DFT results

HSE gives rock-salt SrO in Fm-3m (+1% biaxial strain in the (110) plane) a calculated Eg of 4.74 eV. In experiments on unstrained SrO (Fm-3m), the band gap is 5.7 eV.
SCAN+rVV10 gives TiWS3Se in R3m, no. 160 a calculated Eg of 0.00 eV.
evGW@r2SCAN predicts that AgCdAlTe3 in Cm (-0.8% biaxial strain in the (001) plane) has a calculated Eg of 1.62 eV.
GGA-PBEsol gives Ta4Zr3W in P4/mmm, no. 123 a calculated Eg of 0.00 eV.
mTASK predicts that Ga2AlPAs2 in P3m1 (at 3 GPa) has a calculated Eg of 2.30 eV.
GGA-PBEsol predicts that Co4Al2Si3Ge in Cm, no. 8 (at 15 gigapascals) has a calculated Eg of 0.00 eV.
HSE predicts that BaZrPd2Sb2 in P-3m1, no. 164 (+1.5% (0001) biaxial strain) has a calculated Eg of 0.00 eV.
HSE gives LiAgIn2Se4 in I-4, no. 82 a calculated Eg of 1.80 eV.
WC predicts that BaTaSbO6 in P312, no. 149 has a calculated Eg of 2.81 eV.
sX-LDA gives Al3BN2Sb2 in Pm a calculated Eg of 0.00 eV.
r²SCAN gives Hf3TiRh4As4 in Pm, no. 6 a calculated Eg of 0.00 eV.
WC predicts that Ta5VPt2 in P-4m2, no. 115 (spin-restricted) has a calculated Eg of 0.00 eV.